Calculated properties

| Compound | Symmetry | System | Functional | Remark | Result | lab value |
|---|---|---|---|---|---|---|
| hexagonal Cr$_4$NiGaC$_2$ | P$\bar{6}$m2 | +1.5% uniaxial strain parallel to [11$\bar{2}$0] | r²SCAN | - | lattice constant a 2.829 Å; lattice constant c 12.18 Å; density 7.025 g/cm³; mean distance to the nearest neighbour 2.098 Å; shortest distance from Ni to its first shell of neighbours 2.530 Å; longest distance from Ni to its first shell of neighbours 2.867 Å | - |
| chalcopyrite silver gallium ditelluride | - | - | PBEsol | doubtful: the gap is so narrow that the bands may be inverted | mean electron mass 0.04 electron masses | - |
| tetragonal V$_5$Cr$_3$ | P4/mmm | - | PBEsol | - | density of states within about 0.2 eV of the Fermi level 1.140 states/eV per atom | - |
| hexagonal Ti$_3$VC$_2$P$_2$ | P$\bar{6}$m2 | ordered P$\bar{6}$m2 structure with 20% unlike-atom pairs | PET-OMat-S (machine-learned potential) | - | transverse speed of sound in a polycrystal 5.213 km/s; elastic Debye temperature 745.9 K | - |
| trigonal W$_2$Mo$_2$STe$_7$ | P3m1 | - | HSE06 | - | computed smallest direct gap 0.663 eV | - |
| cubic Ti$_6$Al$_2$O | Fm$\bar{3}$m | - | PBEsol | - | longitudinal speed of sound in a polycrystal 7.135 km/s; transverse speed of sound in a polycrystal 3.777 km/s; elastic Debye temperature 513.3 K | - |
| tetragonal Cd$_5$S$_4$Se | I4/m | -2% uniaxial strain parallel to [001] | TM | - | computed band gap 0.31 eV | - |
| tetragonal Cs$_2$ScCl$_5$ | P4/mmm | - | r²SCAN | - | volume 35.5 Å³ per atom | - |
| tetragonal sodium bismuth disulfide | I4$_1$/amd | +0.5% uniaxial strain parallel to [110] | PBEsol | - | mean transverse strain -0.163 % | - |
| tetragonal Pt$_4$Cd$_3$Al | I4/mmm | - | r²SCAN | doubtful | Poisson's ratio (Hill average) 0.342; longitudinal speed of sound in a polycrystal 4.135 km/s | - |
| rhombohedral NaNdO$_2$ | R$\bar{3}$m | pressure: 3 GPa | optPBE-vdW | doubtful: the run may have ended in a false, metastable or unconverged electronic or spin state | density of states within about 0.2 eV of the Fermi level 0.916 states/eV per atom; mean Fermi velocity 1.019 10⁵ m/s; spin polarisation near the Fermi level 100 % | - |
| MnAu2 | I4/mmm | - | MS-B86bl | - | density of states within about 0.2 eV of the Fermi level 0.330 states/eV per atom; mean Fermi velocity 8.275 10⁵ m/s; spin polarisation near the Fermi level -9.39 %; largest spin moment on one atom 4.039 μB | ordered moment = 3.04 μB (tetragonal, for Mn, 290 K) |
| monoclinic PbCdSSe | Cm | - | HSE06 | - | computed smallest direct gap 1.823 eV | - |
| trigonal Li$_2$SnBr$_6$ | P$\bar{3}$1m | - | vdW-DF | without LO-TO splitting | top optical phonon 261 cm⁻¹ | - |
| Ba2MnNbO6 | Fm-3m | - | r²SCAN | not the ground state | net moment 0.40 μB per atom | - |
| rhombohedral Au$_9$In$_3$Bi$_2$Sb | R3 | pressure: 8 GPa | r²SCAN | - | volume 21.1 Å³ per atom | - |
| TiRhCoTl | F-43m | - | r²SCAN | - | density 11.17 g/cm³; mean distance to the nearest neighbour 2.714 Å; lattice constant a 6.268 Å; mean distance from the Tl site to its 8 nearest neighbours 2.714 Å | - |
| CH4N2Te | P21212 | at 0.5 GPa | r2SCAN+D3(BJ) | - | computed band gap 2.25 eV | - |
| Fe6GaTl | P4/mmm | - | rMS-RPBEl | - | density of states within about 0.2 eV of the Fermi level 0.427 states/eV per atom; spin polarisation near the Fermi level -56.79 %; largest spin moment on one atom 2.537 μB | - |
| tetragonal KCoC$_4$O$_4$ | I$\bar{4}$ | - | PET-OMat-S (machine-learned potential) | without LO-TO splitting | top optical phonon 1996 cm⁻¹ | - |
| H4GeNCl3 | R3 | - | SevenNet-0+D3(BJ) (machine-learned potential) | - | volume 17.4 Å³ per atom | - |
| Ni9Al2Si | P4/mmm | - | TM | - | volume 10.7 Å³ per atom | - |
| SrMg2Ag4 | I4/mmm | +2% uniaxial strain along [110] | r²SCAN | - | energy relative to the unstrained cell 1.851 meV/atom; uniaxial stress, positive in tension 1.389 GPa | - |
| tetragonal LiCd$_2$InSe$_4$ | I$\bar{4}$2m | -1.5% isotropic strain within the (001) plane | r²SCAN | - | volume 27.3 Å³ per atom | - |
| monoclinic Tl$_2$H$_4$AsPO$_8$ | C2 | fixed Cs$_2$H$_4$AsPO$_8$ cell | HSE06 | - | computed band gap 5.69 eV | - |
| Sn2CdBr6 | P-31m | - | rev-vdW-DF2 | - | energy of formation -1.03 eV per atom | - |
| UO2Br | Cmcm | +2.4% uniaxial strain along [100] | MACE-MPA-0+D3(BJ) (machine-learned potential) | - | volume 20.9 Å³ per atom | unstrained UO2Br (Cmcm): volume = 20.63 Å³/atom (diffraction) |
| Sn4SSe6Te | P3m1 | - | r2SCAN+D3(BJ) | - | bulk modulus 32 GPa | - |
| Al4V3C6 | R-3m | - | r²SCAN | - | computed band gap 0.00 eV | - |
| orthorhombic SrPb$_2$Te$_3$ | Immm | - | PET-OMat-S (machine-learned potential) | without LO-TO splitting | top optical phonon 130 cm⁻¹ | - |
| Mg5Zn | Amm2 | - | HSEsol | - | volume 20.8 Å³ per atom | - |
| C2N2O3 | Pnma | - | r2SCAN+D3(BJ) | doubtful | hole mass (harmonic mean over directions) 3.639 m_e | - |